First-principles data

When In2Ga6Se5S3 (P3m1, trigonal) (-2.25% biaxial strain in the (0001) plane) is calculated with HSE06@PBE, the calculated band gap is 1.87 eV.
When AlP2N3 (C2/m) is calculated with rev-vdW-DF2, the lattice constant a is 13.66 Å, the lattice constant b is 3.156 Å, the lattice constant c is 8.030 Å, the density is 2.971 g/cm³, the mean distance to the nearest neighbour is 1.718 Å and the β of the conventional cell is 122.3 °.
When the tin germanide Sn4Ge3 (C2/m, monoclinic) (+2.4% biaxial strain in the (010) plane) is calculated with DFT (PBE), the volume is 25.6 Å³ per atom.
We ran DFT (PBE) on Pt3Zn3Sn2 (Pm) (+1.6% uniaxial strain along [010], other dimensions held) and found that its density of states within about 0.2 eV of the Fermi level is 0.424 states/eV per atom, its energy relative to the unstrained cell is 1.393 meV/atom and its uniaxial stress, positive in tension is 1.552 GPa.
We ran r2SCAN meta-GGA on Hf2TiS6 (P-3m1) and found that its hole mass (harmonic mean over directions) is 0.564 m_e.
We ran r2SCAN meta-GGA on InGaAl2AsSb3 (Pm, monoclinic) (+1% uniaxial strain along [010]) and found that its calculated band gap is 0.44 eV.
When Dy2IrNi intermetallic (Fm-3m, cubic) (+1% uniaxial strain along [001]) is calculated with PET-OMat-S (machine-learned potential), the volume is 19.7 Å³ per atom.
When GaB5N4P2 (Cm, monoclinic) is calculated with PBE+D3, the calculated band gap is 0.87 eV.
When the zirconium iron telluride Zr6FeTe2 (P-62m, hexagonal) (+3% uniaxial strain along [1-100], other dimensions held) is calculated with DFT (PBEsol) (remark: doubtful), the uniaxial stress, positive in tension is 5.688 GPa.
We ran HSE06 hybrid DFT on ScGe2SbTe5 (P3m1, trigonal) (+1% biaxial strain in the (0001) plane) and found that its calculated smallest direct gap is 0.631 eV.
We ran PET-OMAD-S (machine-learned potential) on the indium gallium oxide InGaO3 (R32, rhombohedral) (-1.5% biaxial strain in the (10-10) plane) and found that its energy relative to the unstrained cell is 4.152 meV/atom and its mean in-plane stress, positive in tension is -4.089 GPa.
We ran PBE0@PBE on the tungsten molybdenum selenide WMoSe4 (P-6m2, hexagonal) (+1.6% biaxial strain in the (0001) plane, other dimensions held) and found that its calculated band gap is 1.86 eV. Measurements on Mo0.5W0.5Se2 (monolayer, P63/mmc) find an optical gap of 1.57 eV (monolayer, 300 K, photoluminescence).